DFT results

## rhombohedral Cu3Co (space group #166), -4.5% biaxial strain in the (11-20) plane
MEAM (force field) results
volume: 11 Å³ per atom

## trigonal Al2Ni2CoTi (space group #156), +2% biaxial strain in the (0001) plane
WC results
volume: 12 Å³ per atom

## hexagonal Zn2ScTe3F (space group #187)
PBEsol results
volume: 21 Å³ per atom

## hexagonal NiMn (space group #187)
SCAN results
remark: not the ground state; doubtful
volume: 10 Å³ per atom
expt.: NiMn (P4/mmm): volume = 11.89 Å³/atom (diffraction)

## orthorhombic RbNa3F4 (space group #65)
SevenNet-0 (machine-learned potential) results
volume: 16 Å³ per atom

## orthorhombic CTiO4 (space group #31)
PBE results
volume: 14 Å³ per atom

## monoclinic CoIr2Ru (space group #12)
MACE-MPA-0 (machine-learned potential) results
volume: 14 Å³ per atom

## Hf4TiSnSi2O16 (space group P-4m2)
PET-OMat-S (machine-learned potential) results
volume: 12 Å³ per atom

## rhombohedral VLi8O6 (space group #148)
CHGNet 0.3.0 (machine-learned potential) results
volume: 8 Å³ per atom

## NbVAsP (space group Imm2)
PET-OMat-S (machine-learned potential) results
volume: 16 Å³ per atom

## monoclinic Li2AgNaH8N4 (space group #5), +2.4% uniaxial strain along [001]
PBEsol results
volume: 10 Å³ per atom

## NiAg2In (space group P3m1), at 2 GPa
RPBE results
volume: 18 Å³ per atom

## rhombohedral Al10CoMo (space group #148)
LDA results
volume: 14 Å³ per atom

## cubic Laves phase LaAl2 (space group Fd-3m), at 3 GPa
r2SCAN results
volume: 21 Å³ per atom

## hexagonal Mo2TiC3 (space group #187), +1.5% biaxial strain in the (0001) plane
PBE results
volume: 11 Å³ per atom

## trigonal AlNbTiC (space group #164), -1.5% biaxial strain in the (0001) plane
PET-MAD-S 1.6 (machine-learned potential) results
volume: 14 Å³ per atom

## orthorhombic Fe2TaB4 (space group #71)
PBEsol results
volume: 8 Å³ per atom

## In5GaAl2N6Sb2 (space group Pm)
PBEsol results
volume: 17 Å³ per atom

## tetragonal strontium aluminum tantalate (space group #123), -2% biaxial strain in the (001) plane
PBEsol results
volume: 12 Å³ per atom

## AgCu2Sn (space group F-43m)
PBEsol results
volume: 16 Å³ per atom

## Pd3Fe (space group C2/m)
MACE-MPA-0 (machine-learned potential) results
volume: 15 Å³ per atom

## rhombohedral Ni2AgSb (space group #166), at 4.5 GPa
r2SCAN results
volume: 14 Å³ per atom

## lonsdaleite (C) (space group P63/mmc)
r2SCAN results
volume: 6 Å³ per atom
expt.: volume = 5.66 Å³/atom (diffraction)

## rhombohedral magnesium metastannate (space group #160), +1% biaxial strain in the (0001) plane
rev-vdW-DF2 results
volume: 14 Å³ per atom